First-principles data

Cs2NiF5 (space group P4/mmm) by MS1 -> max. atomic spin moment ms 0.830 μ_B
Sr2CrNbO6 (space group Fm-3m), spins ferromagnetic by PBEsol+U -> max. atomic spin moment ms 2.398 μ_B
C10H14N4NiO10 (space group P-1), at 6 GPa by HSEsol -> max. atomic spin moment ms 1.732 μ_B
cubic americium dioxide (AmO2) (space group Fm-3m, #225) by AM05+U -> max. atomic spin moment ms 5.684 μ_B
monoclinic CrPt3Se8 (space group C2/m, #12) by HSE06 -> max. atomic spin moment ms 3.090 μ_B
C10H12Cl2CuN4O2 (space group P-1) by r²SCAN -> max. atomic spin moment ms 0.600 μ_B
monoclinic CrN5Ti2Zr2 (space group Cm, #8), UUD spin structure by LDA -> max. atomic spin moment ms 1.718 μ_B
V2Pt3S4Se6 (space group P3m1), +1.5% biaxial strain in the (0001) plane, other dimensions held by HSE06+D3(BJ) -> max. atomic spin moment ms 1.389 μ_B
Ce2S2Te (space group I4/mmm) by PBEsol+SOC -> max. atomic spin moment ms 0.868 μ_B, maximum absolute m_orb over all atomic sites 0.841 μ_B
triclinic Ba3O14Sr2V5 (space group P1, #1) by r²SCAN -> max. atomic spin moment ms 2.030 μ_B
rhombohedral Cr3Cu2SbSe8 (space group R-3m, #166), ferromagnetic alignment by HSE12s -> max. atomic spin moment ms 3.146 μ_B
rhombohedral GdLiS2 (space group R-3m, #166), lattice fixed to that of GdInS2 by MS1 -> max. atomic spin moment ms 6.841 μ_B
rhombohedral CrCl3 (space group R-3) by TPSS -> max. atomic spin moment ms 2.869 μ_B [experiment: ordered moment 2.86 μB (single crystal, for Cr, 5.5 K, single-crystal neutron diffraction)]
triclinic C7H7Cl2CuN7 (space group P-1, #2), at 3 GPa by PBEsol+SOC -> max. atomic spin moment ms 0.495 μ_B, maximum absolute m_orb over all atomic sites 0.059 μ_B
rhombohedral AlCr2O6Sc (space group R3, #146), [0001] axis strained uniaxially by -0.8% by LDA+U -> max. atomic spin moment ms 2.583 μ_B, strain energy per atom 0.475 meV atom⁻¹, σ_uniaxial (tensile > 0) -1.975 GPa
rhombohedral KPrS2 (space group R-3m, #166) by HSE06 -> max. atomic spin moment ms 1.893 μ_B